First-principles data

## La1 Pd1 (space group #63)
r2SCAN results
bulk modulus: 70 GPa

## N1 Sb2 Zr6 (space group #12)
PBEsol results
bulk modulus: 133 GPa

## Al16 Hf15 Ti16 Y1 (space group #164)
r2SCAN results
bulk modulus: 109 GPa

## Ge4 Th2 Zr3 (space group #14)
r2SCAN results
bulk modulus: 116 GPa

## Al20 Gd12 O47 S1 (space group #1)
r2SCAN results
bulk modulus: 177 GPa

## Br4 Cs6 O1 (space group #167)
r2SCAN results
bulk modulus: 11 GPa

## natisite-type lithium vanadyl silicate
r2SCAN results
bulk modulus: 114 GPa
measured: bulk modulus 99 GPa (single crystal, 295 K, high-pressure single-crystal XRD to 8.5 GPa)

## Mg1 O2 Sr1 (space group #62)
r2SCAN results
bulk modulus: 66 GPa

## DyMn6Sn6 (space group P6/mmm)
r2SCAN results
bulk modulus: 65 GPa

## Pd5 Sr1 (space group #191)
PBEsol results
bulk modulus: 130 GPa

## Ir1 Ta8 (space group #148)
r2SCAN results
bulk modulus: 222 GPa

## Cu10 Ge5 Hg3 S20 Zn2 (space group #5)
r2SCAN results
bulk modulus: 79 GPa